[r²SCAN] Li2Ba2AsBi (space group P-6m2) (remark: doubtful): electron effective mass = 0.39 m_e
[SevenNet-l3i5 (machine-learned potential)] Y4CoIrPd (space group P2/m): volume = 23 Å³/atom
[SCAN] Al2Au2Ni2TaZr (space group P3m1): volume = 16 Å³/atom
[HSE] ordered PbSe0.5Te0.5, nanosheet: calculated band gap = 1.4 eV
[r²SCAN] In2Ga2AlSb5 (space group C2): formation energy = -0.2 eV/atom
[GGA-PBEsol] Hg4PbSe2Te3 (space group C2/m): formation energy = -0.1 eV/atom
[PBEsol+DMFT] VSe2 (space group R3m), at 0.5 GPa: largest lasting moment of a d shell in the paramagnet = 0.579 μB, largest instantaneous moment of a d shell = 1.872 μB, mass enhancement of the quasiparticles = 1.601
[GGA-PBEsol] Rb2SeCl4Br2 (space group I4/mmm): hole mass (harmonic mean over directions) = 1.512 m_e
[GW (G₀W₀@r2SCAN)] SnTiO4 (space group I-4m2): calculated band gap = 4.2 eV
[BLYP] PbBa4O5 (space group I4/m) (remark: doubtful): hole mass (harmonic mean over directions) = 0.893 m_e
[HSE] BaAlInPo4 (space group I222): calculated band gap = 1.2 eV
[PET-OMat-S (machine-learned potential)] Cr2Ta3 (space group I4/mmm), under biaxial strain of +3.6% in the (001) plane, other dimensions fixed: energy relative to the unstrained cell = 56.09 meV/atom, mean in-plane stress, positive in tension = 14.97 GPa
[HSE] BiY2O2 (space group I4/mmm): density of states within about 0.2 eV of the Fermi level = 0.100 states/eV per atom, shear modulus (Hill average) = 34.10 GPa, Young's modulus (Hill average) = 88.85 GPa, elastic constant C11 = 137.1 GPa, elastic constant C12 = 80.89 GPa, elastic constant C13 = 34.03 GPa
[vdW-DF-C09] TiCdK2O4 (space group I-4): calculated band gap = 3.0 eV
[HSE] AgNaI6 (space group P-1), under biaxial strain of +1.5% in the (001) plane, other dimensions fixed: electron effective mass = 1.18 m_e
[LC-ωPBE] ordered CdS0.125Se0.25Te0.625 (space group Pmm2) (remark: doubtful: differences from other cells or methods may come from unequal k-meshes, smearings or other settings): calculated smallest direct gap = 5.813 eV
[MACE-MPA-0 (machine-learned potential)] Bi2Sb2Se3Te3 (space group Pm): volume = 32 Å³/atom
[PBEsol+D3(BJ)] CuSrTeO6 (space group P-31m): density of states within about 0.4 eV of the Fermi level = 0.385 states/eV per atom, spin polarisation near the Fermi level = 21.08 %, largest spin moment on one atom = 0.157 μB
[r²SCAN] MoFe3 (space group Pm-3n) (remark: doubtful): formation energy = 0.2 eV/atom
[r2SCAN+rVV10] Ca2CoCuO4 (space group Cmmm) (remark: doubtful): magnetic moment = 0.3 μB/atom
[r²SCAN] WNi4 (space group I4/m), +1.5% biaxial strain in the (110) plane: volume = 12 Å³/atom [experiment: unstrained WNi4 (I4/m): volume 11.67 Å³/atom (diffraction)]
[r2SCAN+SOC] L12 Fe3Pt (space group Pm-3m), +4.5% uniaxial strain along [110]: largest spin moment on one atom = 3.078 μB, largest orbital moment on one atom, in size = 0.096 μB [experiment: unstrained Fe3Pt (Cu3Au type, Pm-3m): ordered moment 2.7 μB (for Fe, 4.2 K, atomically ordered)]
[MACE-MPA-0 (machine-learned potential)] Re2NbWTe8 (space group Imm2) (remark: doubtful: it includes the strain energy of another functional's geometry): formation energy = 0.0 eV/atom
[HSE] Au3W (space group Pmmn), +0.75% axial strain in the [010] direction: volume = 17 Å³/atom
[rSCAN] Ga2Hf2Fe (space group P4/mbm) (remark: doubtful: it includes the strain energy of another functional's geometry): formation energy = -0.4 eV/atom
[optB88-vdW] ordered Rb0.5K0.5Cu2Cl2I (space group Pm), under biaxial strain of +4.5% in the (100) plane, other dimensions fixed: electron effective mass = 0.37 m_e
[GGA-PBEsol] SnCdPb2Te4 (space group Cccm), -0.8% axial strain in the [100] direction: density of states within about 0.4 eV of the Fermi level = 0.133 states/eV per atom, energy relative to the unstrained cell = 0.344 meV/atom, uniaxial stress, positive in tension = -0.401 GPa
[WC] Cu6CaSi2 (space group P4/mmm): density of states within about 0.2 eV of the Fermi level = 0.287 states/eV per atom
[r²SCAN] BAl2Sb2As (space group P3m1): elastic constant C44 = 30.07 GPa, Poisson's ratio (Hill average) = 0.308, Vickers hardness (empirical estimate) = 4.187 GPa, longitudinal speed of sound in a polycrystal = 4.778 km/s, transverse speed of sound in a polycrystal = 2.518 km/s, elastic Debye temperature = 289.6 K
[rev-vdW-DF2] ordered Au2Te0.5Se2.5 (space group I4/m), with the lattice vectors of Ag4TeSe5: calculated band gap = 0.0 eV
[r²SCAN] Cu6Co3TiZr2 (space group Fmmm), biaxial ε_∥ = +0.8%, (001) plane: longest distance from Ti to its first shell of neighbours = 2.711 Å, strain normal to the (001) plane = -0.867 %
[WC] Al3CuPtIr (space group Pmm2): density of states within about 0.2 eV of the Fermi level = 0.508 states/eV per atom